Calculated properties

Q: What does r2SCAN meta-GGA give for monoclinic ordered CaZn₁.₅Cd₀.₅GaAl (space group C2)?
A: The volume per atom is 19.8 Å3/atom.

Q: What does SCAN+rVV10 give for orthorhombic Au2 Cl6 Ra1 (space group Immm)?
A: The heat of formation is -1.22 eV/atom.

Q: What does r2SCAN meta-GGA give for orthorhombic C1 Mo1 N1 Ru1 (space group Amm2) (remark: doubtful: the average over energy may be far from the value at the Fermi level itself, and can even change the other way)?
A: The electronic density of states near the Fermi level (within about 0.2 eV) is 0.442 states/eV per atom.

Task: estimate the MACE-MPA-0 (machine-learned potential) result for triclinic Ag2 Hg1 S2 Se1 Sn1 Te1 (space group P1).
Answer: K0 39 GPa

Q: What does DFT (PBEsol) give for tetragonal Bi1 F4 Fr2 H2 Rb1 (space group I4/mmm)?
A: The CBM effective mass is 0.80 m_e.

Q: What does PET-OMAD-S (machine-learned potential) give for monoclinic Lu1 O7 Sc1 Si2 (space group C2)?
A: The polycrystalline shear wave velocity is 3.581 km/s and the elastic Debye temperature θD is 520.1 K.

Q: What does r²SCAN+D3(BJ) give for trigonal La5 O9 Y1 (space group P31m)?
A: The volume per atom is 15.8 Å3/atom.

Task: estimate the r2SCAN meta-GGA result for triclinic Ag1 Al2 Li1 Se3 Te1 (space group P1).
Answer: calculated lowest direct bandgap 2.509 eV

Task: estimate the HSE06 hybrid DFT result for YHOSe (space group P21/m) (-3% biaxial strain in the (001) plane).
Answer: largest Se–ligand distance in the first coordination shell 2.996 Å and out-of-plane strain ε⊥ for the (001) orientation 2.668 %

Q: What does DFT-LDA give for monoclinic ordered MoS₁.₂₅Se₀.₇₅ (space group Cm)?
A: The calculated band-gap energy is 0.79 eV.

Q: What does DFT (PBEsol) give for monoclinic Cs1 Ga1 Te2 (space group C2)?
A: The polycrystalline shear wave velocity is 1.014 km/s and the elastic Debye temperature θD is 94.58 K.

Q: What does r²SCAN+D4 give for rhombohedral As1 In7 N2 P4 (space group R3m)?
A: The calculated band-gap energy is 0.00 eV.

Task: estimate the rVV10 result for Te4AsP3Se2 (space group Cm).
Answer: lowest zone-center optical phonon frequency (negative if imaginary) 22.16 cm^-1

Q: What does r2SCAN meta-GGA give for monoclinic Cd1 Cu2 S2 Se2 Sn1 (space group C2) ((001) biaxial strain, ε∥ = +1.5%, ε⊥ = 0)?
A: The mean NN distance is 2.406 Å, the d_min(S–first shell) is 2.306 Å and the largest S–ligand distance in the first coordination shell is 2.584 Å.

Task: estimate the DFT-LDA result for monoclinic Ag3 In1 Sr2 (space group Cm) (P = 1 GPa).
Answer: calculated band-gap energy 0.00 eV

Task: estimate the r2SCAN meta-GGA result for trigonal Cd3 S2 Sn1 Te2 (space group P3m1) (P = 6 GPa) (remark: without LO-TO splitting).
Answer: top zone-centre optical mode 296 cm^-1

Task: estimate the r2SCAN meta-GGA result for monoclinic Hf1 O6 Sn1 Sr2 (space group C2/m) (in the unit cell of Sr₂TiSnO₆).
Answer: lowest zone-center optical phonon frequency (negative if imaginary) 82.00 cm^-1, direction-averaged optical dielectric constant 3.903 and mean long-wavelength refractive index 1.976

Q: What does r2SCAN meta-GGA give for FeMn3B2 (space group Fmm2) (+2% biaxial strain in the (001) plane) (remark: without LO-TO splitting)?
A: The top zone-centre optical mode is 626 cm^-1.

Task: estimate the PET-OMAD-S (machine-learned potential) result for cubic copper thiophosphate (Cu₃PS₄) (space group P4̄3m).
Answer: volume per atom 16.8 Å3/atom
In the lab, Cu3PS4 (Pmn21) shows a volume of 17.52 Å³/atom (diffraction).

Q: What does DFT (PBEsol) give for hexagonal C1 Ge1 Hf1 Zr1 (space group P6̄m2)?
A: The electronic density of states near the Fermi level (within about 0.2 eV) is 0.341 states/eV per atom, the Hill shear modulus is 98.30 GPa, the E_VRH is 244.9 GPa, the c11 is 276.6 GPa, the c12 is 86.80 GPa and the c13 is 110.6 GPa.

Q: What does PBEsol on HSE06 bands+SOC give for ScGaAl2N4 (space group P-42m) (-4.5% uniaxial strain along [001])?
A: The one-third of the trace of the electron mobility tensor at 300 K is 293.7 cm² V⁻¹ s⁻¹, the electron mobility μe in the loading direction at T = 300 K is 300.8 cm² V⁻¹ s⁻¹ and the average electron mobility perpendicular to the stress at 300 K is 290.2 cm² V⁻¹ s⁻¹.

Q: What does DFT (PBEsol) give for MgNb2Si2 (space group P4/mbm) (on the lattice of MgMo2Si2)?
A: The mean NN distance is 2.479 Å and the avg. NN distance at the Nb site (6 neighbors) is 2.553 Å.

Task: estimate the HISS result for Cu2Al2Te3Se (space group C2).
Answer: volume per atom 25.9 Å3/atom

Task: estimate the r2SCAN meta-GGA result for orthorhombic B2 Cr1 Mo1 (space group Amm2).
Answer: heat of formation -0.43 eV/atom

Q: What does DFT (PBEsol) give for Ga3AlPAs3 (space group Amm2) (remark: without LO-TO splitting)?
A: The top zone-centre optical mode is 375 cm^-1.

Q: What does SevenNet-0 (machine-learned potential) give for trigonal diniobium carbide (Nb₂C) (space group P3̄m1)?
A: The volume per atom is 14.3 Å3/atom.

Task: estimate the DFT (PBEsol) result for orthorhombic ordered Sr₀.₇₅Ca₀.₂₅S (space group Cmmm).
Answer: volume per atom 25.5 Å3/atom

Q: What does DFT-LDA give for CdCuOS (space group P4/nmm) (-1.5% biaxial strain in the (100) plane)?
A: The electronic density of states near the Fermi level (within about 0.2 eV) is 0.312 states/eV per atom.

Q: What does HSE06 hybrid DFT give for Ni2In-type dicobalt germanide?
A: The lowest zone-center optical phonon frequency (negative if imaginary) is 83.08 cm^-1.

Q: What does SCAN give for monoclinic Cd1 Mg2 Se2 Te4 Zn3 (space group C2)?
A: The calculated lowest direct bandgap is 1.529 eV.

Task: estimate the HSE06 hybrid DFT result for BaCoNiAs2 (space group I-4m2) (remark: doubtful: it relaxed to a cell whose proportions differ from the given one's by over 8%).
Answer: c13 46.60 GPa, c33 74.69 GPa, c44 46.15 GPa, largest on-site spin moment 1.960 Bohr magnetons, ν_VRH 0.241 and polycrystalline longitudinal sound velocity 4.117 km/s

Q: What does r²SCAN+SOC give for YCo2Ag (space group P4/mmm) (on the lattice of ScCo2Ag)?
A: The magnetic moment per atom is 0.41 Bohr magnetons per atom.